Calculated properties

crystal, symmetry, theory, result, experimental value
MgCdAl4O8, F-43m, GGA-PBEsol, electron band mass 0.34 m₀, -
TiCoAl2, P4/mmm, LDA, magnetization M 0.00 μB/atom, -
PdMg, R-3m, LDA, atomic volume 14.9 Å^3/atom, PdMg (Pm-3m): volume = 15.19 Å³/atom (diffraction)
Ti3InO, Pm-3m, HSE, atomic volume 14.8 Å^3/atom, -